Computed values

Cd3Sb2 [Pn-3m, No. 224]; SevenNet-l3i5 (machine-learned potential); cell volume per atom 32.8 A^3/atom
HgGeMgO3 [Pmm2], at 12 GPa; PBEsol (remark: doubtful); near-Fermi-level density of states (DOS, window half-width ≈ 0.4 eV) 0.063 states/eV per atom
Mg2Hg2Se3Te [Cm, No. 8]; PET-MAD-S 1.6 (machine-learned potential) (remark: without LO-TO splitting); highest Γ-point phonon frequency 287 cm-1
B2 cesium iodide; LDA; calculated bandgap energy 3.67 eV [experiment: band gap 6.2 eV]
HfSiO4 [P-3m1], at 0.5 GPa; PBE; (V − V0)/V0 -0.523 %
MoFeCuMg [P4mm, No. 99]; PET-OMat-S (machine-learned potential); cell volume per atom 14.4 A^3/atom
NaZrS2 [R3m, No. 160]; r2SCAN; near-Fermi-level density of states (DOS, window half-width ≈ 0.2 eV) 0.400 states/eV per atom; average vF 4.976 10⁵ m/s
Fe3SSe2 [P-6m2, No. 187], [1-100] axis strained by -2.4%, remaining dimensions unchanged; PBE; net spin moment 0.94 μB per atom
Ge2Si5C5 [Cm, No. 8], P = 12 GPa; r2SCAN; average nearest-neighbour interatomic distance 1.798 Å
CrVSe2Te2 [P-6m2, No. 187], +3% (0001) biaxial strain, out-of-plane dimension fixed; rev-vdW-DF2; average nearest-neighbour interatomic distance 2.593 Å; shortest Se–neighbor distance in the first coordination shell 2.501 Å; longest Se bond length in the first coordination shell 2.501 Å
LaAlTa2O8 [C2, No. 5], +2% (100) biaxial strain, out-of-plane dimension fixed; r2SCAN; calculated bandgap energy 3.86 eV
YHf2Nb [Pmm2, No. 25]; PET-OMat-S (machine-learned potential); cell volume per atom 23.1 A^3/atom
Ga3B3N5Sb [P3m1]; optB88-vdW; near-Fermi-level density of states (DOS, window half-width ≈ 0.4 eV) 0.073 states/eV per atom
ordered Mg0.2Zn0.8S [R3m, No. 160], +3% (0001) biaxial strain; PBE; cell volume per atom 21.6 A^3/atom
rhombohedral indium(III) oxide; PBE (remark: without LO-TO splitting); highest Γ-point phonon frequency 566 cm-1 [experiment: highest zone-centre phonon 590.3 cm⁻¹ (powder, room-temperature Raman scattering)]
cadmium metatantalate (CdTa2O6) [C2/m, No. 12], same cell size and shape as CdV2O6; PBEsol; calculated bandgap energy 3.55 eV
CaZnTi2O6 [P4/mmm, No. 123]; MACE-MPA-0 (machine-learned potential) (remark: without LO-TO splitting); highest Γ-point phonon frequency 778 cm-1
ordered Si0.5Sn0.5 [Cm, No. 8], -1% (001) biaxial strain; PBEsol; cell volume per atom 26.4 A^3/atom
RuIrCo [P3m1, No. 156], +1% uniaxial strain parallel to [11-20]; PBEsol; average lateral strain -0.230 %
PtPd [I4_1/amd, No. 141], [001]–[110] shear strain: +1.2%; PBE; average nearest-neighbour interatomic distance 2.774 Å; shortest Pt–neighbor distance in the first coordination shell 2.773 Å; longest Pt bond length in the first coordination shell 2.808 Å
Li2TaNbO6 [R3, No. 146], 77% unlike-species pairs, R3 ordering; PBE (remark: doubtful: it includes the strain energy of another functional's geometry); relative energy taking the R3 atomic ordering with 100% unlike-species pairs as zero 52.13 meV per atom
In3Al3P4As2 [Cm], -0.8% biaxial strain in the (010) plane; HSE06@PBE; calculated lowest direct bandgap 2.211 eV
TiAu2 [I4/mmm], +1.6% biaxial strain in the (001) plane, other dimensions held; LDA; net spin moment 0.00 μB per atom
cubic lithium bismuthide [Fm-3m, No. 225], -2.25% uniaxial strain parallel to [111]; PBEsol; calculated bandgap energy 0.33 eV [experiment: unstrained Li3Bi (Fm-3m): band gap 0.7 eV (thermal gap)]
magnesium metasilicate (MgSiO3) [C2/m, No. 12]; MACE-MPA-0 (machine-learned potential) (remark: without LO-TO splitting); highest Γ-point phonon frequency 951 cm-1 [experiment: MgSiO3 (R-3): highest zone-centre phonon 802 cm⁻¹ (powder, 293 K, Raman spectroscopy)]
InAl2As3 [P3m1, No. 156]; PET-MAD-S 1.6 (machine-learned potential); second-order elastic constant C44 29.94 GPa; VRH Poisson's ratio 0.275; hardness (Vickers, empirical estimate) 5.099 GPa; longitudinal sound velocity vl (polycrystalline) 4.966 km s⁻¹; polycrystalline transverse sound velocity 2.766 km s⁻¹; elastic-constant Debye temperature TD 315.0 K
silicon carbide (SiC) [P6_3/mmc, No. 194], +1% uniaxial strain parallel to [11-20]; LDA; minimum optical phonon frequency ω_min at the Γ point (imaginary modes negative) 164.8 cm-1
In2GaTe2Se [Immm], -3% uniaxial strain along [010]; r2SCAN; longest Ga bond length in the first coordination shell 2.967 Å; average lateral strain 0.705 %
CaSrZr2O6 [P4/mmm, No. 123]; rigid-ion Morse (force field); Hill shear modulus 98.64 GPa; VRH-averaged elastic modulus E 251.0 GPa; second-order elastic constant C11 414.9 GPa; second-order elastic constant C12 68.58 GPa; second-order elastic constant C13 67.53 GPa; second-order elastic constant C33 415.4 GPa
TiWAl2 [Pmmm, No. 47]; PBE; cell volume per atom 15.7 A^3/atom
CoWP [Pnma], -0.5% biaxial strain in the (001) plane; PBE (remark: doubtful: the average over energy may be far from the value at the Fermi level itself, and can even change the other way); near-Fermi-level density of states (DOS, window half-width ≈ 0.4 eV) 0.639 states/eV per atom
Cd2ZnCl6, freestanding sheet, both in-plane lattice constants changed by +3.6%; PBE+D3; calculated bandgap energy 3.81 eV